Calculated properties

Ba3SiO5 in I4/mcm, (112) surface
functional: DFT-r2SCAN
remark: may be polar
specific surface energy: 1.5 J/m^2

CoTi4I3 in Amm2, wavelength: 555, thickness: 200
functional: DFT-r2SCAN
CIE b*: -1
C* value in CIELAB colour space: 2
total solar absorptance of a smooth, flat surface: 67 %
daylight transmittance at a film thickness of 200 nm: 0.00 %
width of the hyperbolic energy window: 0.00 eV
555 nm reflectivity contrast between light polarizations: 4 points

Cs2LiBi in P63/mmc, temperature: 300
functional: r²SCAN+rVV10
largest principal value of the r2SCAN BTE lattice thermal conductivity tensor at room temperature: 0.69 W/m·K
isotopically pure average lattice thermal conductivity at room temperature (r2SCAN, BTE): 0.50 W/m·K
Γ_4ph/Γ_total of heat-carrying phonons at room temperature (r2SCAN, BTE): 20.5 %
cutoff MFP giving half of the total lattice thermal conductivity at room temperature by the BTE with the r2SCAN meta-GGA: 3.6 nm
κ_L along a at room temperature (BTE, r2SCAN): 0.40 W/m·K
b-axis lattice thermal conductivity at room temperature from the Boltzmann transport equation with r2SCAN: 0.40 W/m·K

Sc4Zr2SiS5 in C2/m
functional: DFT-r2SCAN
formation energy: -1.8 eV atom⁻¹

MgCdI4 in I-4
functional: r²SCAN+rVV10
formation energy: -0.9 eV atom⁻¹

cubic Laves phase HfMo2, (331) facet
functional: DFT-r2SCAN
specific surface energy: 3.0 J/m^2

hafnium dioxide in I4/m
functional: PBE0, of the electrons alone, at long wavelengths
optical birefringence: 0.174
refractive index: 1.811
experimental value: HfO2 (phase not stated): refractive index = 1.95 (infrared)

hafnium mononitride in P63/mmc
functional: DFT-r2SCAN
formation energy: -1.8 eV atom⁻¹
experimental value: HfN (NaCl type, Fm-3m): formation enthalpy = -369.4 kJ/mol, or -1.914 eV/atom

Zr6WN8 in Fm-3m
functional: DFT-r2SCAN
formation energy: -1.6 eV atom⁻¹

FeCo2Ni3Pt3 in C2
functional: DFT-r2SCAN
density: 13.76 g/cm³
energy relative to competing phases: 48 meV atom⁻¹
density of states at the Fermi energy: 0.72 per eV per atom

KCu2VTe4 in Ama2, temperature: 600, bands: hse06, carriers: holes, doping: 19
functional: strained cells' levels (r²SCAN, without spin-orbit coupling)
deformation potential constant for holes: 1.0 eV

GaAl3As4 in Pmn21
functional: r²SCAN+rVV10
modulus of rigidity (G): 44 GPa
Young's modulus: 111 GPa

D023 MgAg3, spin-orbit: if heavy
functional: DFT-r2SCAN
phonon-limited resistivity at room temperature along the most conductive direction (r2SCAN, with any spin-orbit correction): 3.09 micro-ohm cm
r2SCAN electrical resistivity anisotropy ratio (max/min, including any SOC correction): 1.74
phonon-limited resistivity at 77 K from the Ziman formula (r2SCAN, including any spin-orbit correction): 0.68 micro-ohm cm
relative increase in electron-phonon resistivity with temperature at room temperature in r²SCAN (spin-orbit correction included, if any): 0.351 % per K
electron momentum relaxation time at room temperature (Drude model): 23.7 fs
Drude plasma frequency calculated with r2SCAN: 7.57 eV

TlCu3In6SiTe13 in P1, (121) facet
functional: r²SCAN+rVV10
specific surface energy: 0.4 J/m^2

copper metavanadate in P-1
functional: r²SCANh
remark: the magnetic order is undecided
maximum local magnetic moment: 0.72 μB
volume magnetization μ_0M: 0.11 T
energy by which FM order is favored over the best competing order: 0.0 meV per magnetic atom
experimental value: ordered moment = 0.72 μB (triclinic, for Cu, 0 K, powder neutron diffraction with NMR extrapolation)

FeAl(BO3)2 in C2
functional: r²SCAN+U
density: 3.73 g/cm³
energy relative to competing phases: 72 meV atom⁻¹

CsTlZnSiTe4 in C2/c, (010) facet
functional: DFT-r2SCAN
ionization potential (IP): 5.4 eV

RuAl3 in Pm-3m
functional: Meep, on r²SCAN
dense-line contrast of the mask: 94.1 %
mask's best-focus shift between two pitches: 5.7 nm

Cu3AuAs in P4/nmm
functional: r²SCAN+D4
density: 10.70 g/cm³
density of states at the Fermi energy: 0.30 per eV per atom

BaGa2SnO6 in C2/m
functional: DFT-HSE06
theoretical minimum direct energy gap: 5.03 eV
density: 5.48 g/cm³
energy relative to competing phases: 61 meV atom⁻¹

Ta3B2 in P4/mbm
functional: DFT-r2SCAN
modulus of rigidity (G): 199 GPa
Young's modulus: 481 GPa

BaLuYTiO6 in Pc
functional: DFT-r2SCAN
net spin moment: 0.0 μB per atom

Co2Mn5O8 in P21, temperature: 300
functional: Boltzmann equation in r²SCAN+U
mean relative phonon linewidth at room temperature (BTE, r2SCAN+U): 2.20 %
κ_C/(κ_P + κ_C) at room temperature (r2SCAN+U phonon BTE): 15.08 %

Li2SiS3 in Cmc21
functional: DFT-r2SCAN
B_0: 40 GPa